DFT results

- hexagonal Rb2K4SbBi (P-6m2), rubidium-site strontium (next to 3 Bi and 6 K), dopant: Sr, 25%: r²SCAN net spin moment of the cell 0.920 μB, largest spin moment on one atom 0.087 μB
- monoclinic CuCd2InSe4 (Cm), (010) face, 4.2 Å thin film: HSE calculated band gap 2.3 eV; vs lab value: bulk CuCd2InSe4 (alloy, F-43m): band gap = 1.05 eV
- monoclinic BaSrGeO4 (P21/m): vdW-DF-cx (remark: doubtful: it includes the strain energy of another functional's geometry) energy of formation -2.7 eV/atom
- DyFeSi (P4/nmm): HSEsol calculated band gap 0.0 eV